| Compound | Space group | System | Theory | Calculated VBM–CBM gap [eV] | experiment |
|---|---|---|---|---|---|
| nickel niobium oxide NiNbO4 | P2/c | - | DFT-PBEsol | 0.00 | - |
| Ge2CO2 | I-4m2 | -3% biaxial strain in the (001) plane | HSE06@PBE | 2.90 | - |
| SiSn | P-3m1 | - | BLYP | 0.00 | - |
| Pb2SSe | R-3m | at 2 GPa | hybrid DFT (HSE06) | 0.79 | PbS0.5Se0.5 (alloy, Fm-3m) at ambient pressure: band gap 0.33 eV (300 K) |
| Sn4S5Te2Se | - | two-dimensional (2D) nanosheet, +1% biaxial strain in its plane | DFT-PBE | 0.00 | - |
| SbInSe2Te | - | two-dimensional (2D) nanosheet, +0.5% biaxial strain in its plane | PBE+D3 | 0.24 | - |
| AgCuAl2 | P-6m2 | - | RPBE | 0.00 | - |
| SnSi3CGe3 | Cm | +1% biaxial strain in the (100) plane | DFT-PBEsol | 0.00 | - |
| LiAgGeS3 | P21 | - | HSE06@PBE | 2.86 | - |
| RuRh | C2/m | -0.8% biaxial strain in the (100) plane | DFT-PBE | 0.00 | - |
| zinc gallium sulfide | Fd-3m | - | hybrid DFT (HSE06) | 2.29 | - |
| barium sodium sulfide BaNa2S2 | P-3m1 | - | HSE06@PBE | 4.03 | - |
| Zr3Cu | Pm-3m | -1% uniaxial strain along [111] | DFT-PBEsol | 0.00 | - |
| vanadium(III) nitride | P4/nmm | at 4 GPa | vdW-DF-cx | 0.00 | VN (NaCl type, Fm-3m) at ambient pressure: band gap 0 eV (a metal, no gap) |
| silver orthovanadate | P-1 | +1% biaxial strain in the (001) plane | hybrid DFT (HSE06) | 2.07 | - |
| iron monosulfide | P4/nmm | +0.8% biaxial strain in the (001) plane | DFT (LDA) | 0.00 | unstrained FeS (phase not stated): band gap 0.1 eV |
| wurtzite indium mononitride | - | -2.25% biaxial strain in the (11-20) plane | PW91 | 0.00 | unstrained InN (P63mc): band gap 0.7 eV (300 K, direct) |
| hafnium zirconium carbide HfZrC2 | R-3m | - | rSCAN | 0.00 | - |
| VAsCl | Amm2 | -3% biaxial strain in the (100) plane | rVV10 | 0.00 | - |
| sodium metatantalate | R3c | - | HSEsol | 4.27 | NaTaO3 (orthorhombic, Pnma): band gap 4.1 eV (direct) |
| indium aluminum phosphide In5AlP6 | P-4m2 | at 6 GPa | GW (G₀W₀@PBEsol) | 1.96 | - |
| TlMnLaMoO6 | F-43m | on the lattice of TlMgLaMoO6 | DFT-PBE | 0.00 | - |
| TiSiS4 | P-4m2 | - | GW (G₀W₀@PBE) | 2.14 | - |
| rock salt barium monoselenide | Fm-3m | +2.4% biaxial strain in the (001) plane | hybrid DFT (HSE06) | 2.94 | unstrained BaSe (Fm-3m): band gap 3.58 eV |